With DFT-PBE, we obtain for orthorhombic ordered Cd0.5Zn0.5Bi2 [F222, orthorhombic] a volume of 33.7 Å³/atom.

Calculations on SrAu2 [P6/mmm] with PET-OMAD-S (machine-learned potential) yield a bulk modulus of 57 GPa.

Calculations on trigonal TaGeC2 [P3m1, trigonal] (P3m1 ordered phase, 12% dissimilar pairs) with DFT (LDA) yield a formation energy of 0.25 eV/atom.

With non-SCC DFTB+LJ (tight binding), we obtain for a 2D sheet of MoS2 (under an in-plane biaxial strain of +2.4%) a hole mass (harmonic mean over directions) of 0.590 m_e, an energy relative to the unstrained cell of 23.61 meV/atom and a mean in-plane stress, positive in tension of 4.903 N/m.

With DFT-PBE, we obtain for orthorhombic Cu3AgO2 [Cmce, orthorhombic] ((001)-plane biaxial strain: -2%) a hole mass (harmonic mean over directions) of 0.482 m_e.

Calculations on trigonal TiSn3S4Se4 [P-3m1, trigonal] with PET-OMAD-S+D3(BJ) (machine-learned potential) yield a shear modulus (Hill average) of 25.60 GPa, a Young's modulus (Hill average) of 64.43 GPa, an elastic constant C11 of 121.2 GPa, an elastic constant C12 of 35.69 GPa, an elastic constant C13 of 21.66 GPa and an elastic constant C33 of 47.07 GPa.

With DFT-PBE, we obtain for cubic SrTiO3 [Pm-3m] (-0.8% uniaxial strain along [111]) a volume of 12.1 Å³/atom. In the lab, unstrained SrTiO3 (Pm-3m) shows a volume of 11.91 Å³/atom (diffraction).

Calculations on a 2D sheet of In2SbBr (at the lattice parameters of In2SbCl) with DFT-HSE06 yield an electron affinity of 3.20 eV.

Calculations on trigonal AlNO4 [P3121, trigonal] ([0001], [1-100] shear strain component = +1.5%) with DFT-r2SCAN yield a mean electron effective mass of 0.58 m_e.

Calculations on V2Pd2Ag [Cmcm] with DFT-PBE yield a formation energy of 0.04 eV/atom.

With DFT-r2SCAN, we obtain for In5GaN6 [R3] a density of 6.780 g/cm³, a mean distance to the nearest neighbour of 2.071 Å, a lattice constant a of 6.045 Å, a lattice constant c of 16.90 Å and a mean distance from the Ga site to its 4 nearest neighbours of 1.982 Å.

Calculations on CsCl-type RhAl with r2SCAN+rVV10 yield a bulk modulus of 220 GPa.

Calculations on NbW6 [Fmmm] (-1% uniaxial strain along [100]) with GFN1-xTB (tight binding) yield a volume of 16.9 Å³/atom.

Calculations on hexagonal close-packed Ru ((0001)-plane biaxial strain: +0.75%) with EAM (force field) yield a lowest optical phonon at the zone centre (negative if imaginary) of 174.7 cm⁻¹.

With DFT (LDA), we obtain for orthorhombic NiGe [Pnma] a lattice constant a of 5.245 Å, a lattice constant b of 3.430 Å, a lattice constant c of 5.684 Å, a density of 8.529 g/cm³, a mean distance to the nearest neighbour of 2.302 Å and a shortest distance from Ni to its first shell of neighbours of 2.302 Å. When it is measured, a = 5.381, b = 3.428, c = 5.811 Å (on the paper's own axes).

Calculations on hexagonal NiSe [P63/mmc] (+2% biaxial strain in the (11-20) plane) with DFT (LDA) yield a volume of 14.5 Å³/atom. Experiment gives unstrained NiSe (P63/mmc) a volume of 15.51 Å³/atom (diffraction).

With MACE-MPA-0 (machine-learned potential), we obtain for monoclinic LuLaRb2S4 [C2/m, monoclinic] a lowest optical phonon at the zone centre (negative if imaginary) of 62.76 cm⁻¹.

Calculations on InGaSeS [P3m1] with GW (G0W0@PBE) yield a calculated smallest direct gap of 1.353 eV.

Calculations on anatase HfO2 with PET-OMAD-S (machine-learned potential) yield a volume of 13.8 Å³/atom. In experiments on HfO2 (P21/c), the volume is 11.53 Å³/atom (diffraction).

Calculations on rhombohedral Mg3Cd2S3Se2 [R3m, rhombohedral] with DFT-PBEsol yield a formation energy of -1.02 eV/atom.

Calculations on a 2D sheet of GaTe (at the lattice parameters of GaSe) with PBEsol+D3 yield an ionization energy of 4.32 eV.

Calculations on orthorhombic ZrPbS3 [Pnma, orthorhombic] (-3.6% biaxial strain parallel to (010), zero out-of-plane strain) with DFT (LDA) yield a calculated smallest direct gap of 1.023 eV.

Calculations on B2 CsCl ((001)-plane biaxial strain: +1.5%) with DFT (LDA) yield a static dielectric constant of 7.7. In the lab, unstrained CsCl (Pm-3m) shows a static permittivity of 7.2 (table mostly at 300 K).

With rVV10, we obtain for NiCu2Al [F-43m] (at 1.5 GPa) a volume of 12.1 Å³/atom.

Calculations on VTaC2 [P-6m2] with DFT-r2SCAN yield a density of states within about 0.2 eV of the Fermi level of 0.450 states/eV per atom and a mean Fermi velocity of 3.848 10⁵ m/s.

With DFT-PBE, we obtain for orthorhombic ordered PbS0.5Te0.5 [Pmm2, orthorhombic] (remark: doubtful) a hole mass (harmonic mean over directions) of 0.213 m_e.

Calculations on trigonal GeSSe [P3m1, trigonal] ((0001)-plane biaxial strain: -0.8%) with PBE+D3(BJ) (remark: without LO-TO splitting) yield a highest zone-center phonon frequency of 353 cm-1.

With r2SCAN+rVV10, we obtain for cubic WCoBa2O6 [Fm-3m, cubic] ((001)-plane biaxial strain: +1.5%) (remark: doubtful: the cells may be in different spin or electronic states, so their differences needn't come from the stated change) a density of states within about 0.2 eV of the Fermi level of 0.300 states/eV per atom.

Calculations on monoclinic WNa3N3 [Cc, monoclinic] with DFT-r2SCAN yield a mean electron effective mass of 0.79 m_e.

Calculations on orthorhombic PtCoFe2 [Pmm2, orthorhombic] with DFT-PBE yield a lattice constant a of 2.799 Å, a lattice constant b of 5.709 Å, a lattice constant c of 9.574 Å, a density of 11.91 g/cm³, a mean distance to the nearest neighbour of 2.477 Å and a shortest distance from Co to its first shell of neighbours of 2.411 Å.

Calculations on calcite-type GaBO3 with DFT (LDA) yield a calculated band gap of 4.07 eV.

Calculations on ilmenite-type SnMgO3 [R-3, rhombohedral] with rigid-ion Morse (force field) yield an elastic constant C44 of 53.97 GPa, a Poisson's ratio (Hill average) of 0.301, a longitudinal speed of sound in a polycrystal of 6.608 km/s, a transverse speed of sound in a polycrystal of 3.527 km/s and an elastic Debye temperature of 520.4 K.